PbCdI4 in R-3m, No. 166, neutral I vacancy (VI) (next to 3 Cd), supercell size: 24 atoms / LDA / theoretical width of the largest electronic gap close to E_F: 1.539 eV / theoretical energy of the lowest unoccupied state relative to the highest occupied state: 0.000 eV
ordered Ga0.75Al0.25As in Pmm2, No. 25 / HSE06@PBE / theoretical width of the largest electronic gap close to E_F: 1.472 eV / theoretical energy of the lowest unoccupied state relative to the highest occupied state: 1.472 eV [lab value: Ga0.75Al0.25As (alloy, F-43m): band gap 1.81 eV (film, 300 K, direct, reflectivity)]
GaAs (gallium monoarsenide) / r2SCAN / theoretical width of the largest electronic gap close to E_F: 0.938 eV / theoretical energy of the lowest unoccupied state relative to the highest occupied state: 0.938 eV [lab value: band gap 1.42 eV (sphalerite, 298 K)]
double perovskite Sr2ZnMoO6 in I4/m, No. 87 / HSE06 / theoretical width of the largest electronic gap close to E_F: 3.597 eV / theoretical energy of the lowest unoccupied state relative to the highest occupied state: 3.597 eV [lab value: band gap 2.7 eV (powder, diffuse reflectance)]